DFT results

tetragonal Rb4Au2Te (I4/mmm) / r2SCAN / volume 42.1 Å³ per atom
tetragonal Pd3As (I-4) / PBE / volume 15.7 Å³ per atom
monoclinic tellurium dioxide (P21/c) / r²SCAN+rVV10 / volume 16.3 Å³ per atom [measured: TeO2 (P41212): volume = 14.70 Å³/atom (diffraction)]
monoclinic TlInO2Cl2 (P2/c) / r²SCAN+rVV10 / volume 20.1 Å³ per atom
tetragonal ZnVF4 (I41md) / r2SCAN / volume 12.0 Å³ per atom
ZnHfTeO6 (P321) / r²SCANh / volume 11.7 Å³ per atom
orthorhombic Ni2PdP (Cmcm) / r2SCAN / volume 11.8 Å³ per atom
monoclinic SnGeTe2 (Cm) / r²SCAN+rVV10 / volume 29.5 Å³ per atom
monoclinic Ca2Ti5O12 (C2/m) / r2SCAN / volume 12.6 Å³ per atom
AgO2 (R-3m) / r2SCAN / volume 12.9 Å³ per atom
tetragonal CuAu2TaTe4 (P-42m) / r²SCAN+rVV10 / volume 28.4 Å³ per atom
trigonal Co3Al2Si (P-3m1) / PBE / volume 11.3 Å³ per atom
L21 YbAu2In / PBE / volume 21.7 Å³ per atom [measured: volume = 20.18 Å³/atom (diffraction)]
monoclinic MnIrAs (P21/m) / r2SCAN / volume 15.9 Å³ per atom
Zn2P2S6 (R-3) / r2SCAN / volume 20.8 Å³ per atom
trigonal Bi4Te3 (P-3m1) / r²SCAN+rVV10 / volume 36.4 Å³ per atom [measured: Bi4Te3 (R-3m): volume = 34.22 Å³/atom (diffraction)]
cubic CuSeS (P213) / r2SCAN / volume 17.7 Å³ per atom
triclinic CaS2O3·6H2O (P-1) / r²SCAN+rVV10 / volume 9.1 Å³ per atom [measured: volume = 9.61 Å³/atom (293 K, diffraction)]
tetragonal ReNF3 (I-4) / r²SCAN+rVV10 / volume 14.1 Å³ per atom
BOI (Pmn21) / PBE / volume 34.4 Å³ per atom
orthorhombic CsFeNiAs2 (Pmma) / r2SCAN / volume 23.6 Å³ per atom
cubic Ce6Ni6P17 (I-43m) / r2SCAN / volume 17.8 Å³ per atom
trigonal YBiTe3 (P3m1) / rev-vdW-DF2 / volume 34.8 Å³ per atom
monoclinic TlIn5S8 (C2/m) / r2SCAN / volume 23.9 Å³ per atom